Calculated properties

In experiments on MnCaSi (P4/nmm), the ordered moment is 2.84 μB (powder, for Mn, neutron diffraction).
Task: estimate the GGA-PBE result for MnCaSi in P4/nmm, No. 129.
Answer: average DOS within approximately ±0.4 eV of the Fermi level 0.717 states/eV per atom, spin polarization P close to the Fermi level -18.02 % and largest local spin magnetic moment μ_spin 2.071 μ_B

Task: estimate the GGA-PBE result for ScInGaN3 in P3m1.
Answer: average electron effective mass 0.37 m0

Task: estimate the r²SCAN result for Cs3La2LuS6 in C2/m.
Answer: harmonic mean of the directional hole effective masses 0.760 m0 and excess enthalpy over a mechanical mixture of R3̄m CsLuS₂ and R3̄m CsLaS₂ 12.01 meV per atom

Experiment gives BaSO3 (P21/m) a density of 4.43 g/cm³.
Task: estimate the GGA-PBEsol result for BaSO₃ (barium sulfite) in Pnma, No. 62.
Answer: theoretical density 4.480 g/cm^3, mean distance to the closest neighbouring atom 1.774 Å, a-axis length 8.253 Å, cell length b 5.555 Å, cell parameter along the c axis 7.030 Å and mean bond length at the Ba site for 9-fold coordination 2.846 Å

Task: estimate the DFT-LDA result for Si₂GeN₄(010) surface in P2₁/m, No. 11 (7.4 Å thick film).
Answer: conduction band minimum below the vacuum level 5.00 eV

In experiments on RhO2 (P42/mnm), a = 4.486, c = 3.088 Å (powder).
Q: What does r²SCAN give for RhO2 in P42/mnm?
A: The a-axis length is 4.489 Å and the cell parameter along the c axis is 3.092 Å.

Task: estimate the DFT-LDA result for TiZrSe₄ in P2/m, No. 10.
Answer: average DOS within approximately ±0.2 eV of the Fermi level 0.233 states/eV per atom

Q: What does AM05 give for the (001) surface of diamond cubic Si in Fd-3m (6.8 Å film, hydrogen-capped)?
A: The E_vac − E_VBM is 5.20 eV.

Task: estimate the vdW-DF result for rock-salt strontium telluride(110) surface in Fm3̄m, No. 225 (7.0 Å thick film) (remark: doubtful: it includes the strain energy of another functional's geometry).
Answer: specific surface energy 0.74 J m-2

Task: estimate the HSE06@PBE result for HfSiC₂ in R3m, No. 160.
Answer: theoretical minimum direct energy gap 2.115 eV

Q: What does vdW-DF-cx give for GeSiO₄(110) surface in C222₁, No. 20 (10.2 Å thick film) (remark: doubtful: it includes the strain energy of another functional's geometry)?
A: The specific surface energy is 0.98 J m-2.

Q: What does PET-OMat-S (machine-learned potential) give for Sb substituting for Mo in WMoS3Se in P3m1 (1 in 4) (remark: doubtful: it includes the strain energy of another functional's geometry)?
A: The ΔE_sub is 5.20 eV.

Q: What does GGA-PBEsol give for vanadium replacing Ti (site 2 of 3) in Al₉Nb₃Ti₄ in P4/mmm, No. 123 (1/8 substitution)?
A: The ΔE_sub is 0.45 eV.

When ZrO2 (monoclinic, P21/c) is measured, the mean surface energy is 2.9 J/m² (surface enthalpy, hydrated surface, averaged over facets, calorimetry on nanoparticles).
Task: estimate the rigid-ion Morse (force field) result for the (001) surface of ZrO2 in Pnma (9.7 Å film).
Answer: specific surface energy 0.93 J m-2

Q: What does BLYP give for neutral Nb on the Al site (NbAl) (site 2 of 5) in Al₅NbTi₂ in Pmm2, No. 25 (supercell size: 32 atoms, reference: pure elements) (remark: doubtful: it includes the strain energy of another functional's geometry)?
A: The formation energy is 1.11 eV.

Q: What does GGA-PBE give for the (100) surface plane of Ag₃PS₄ (silver thiophosphate) in Pmn2₁, No. 31 (3.8 Å thick film) (remark: doubtful: it includes the strain energy of another functional's geometry)?
A: The specific surface energy is 0.33 J m-2.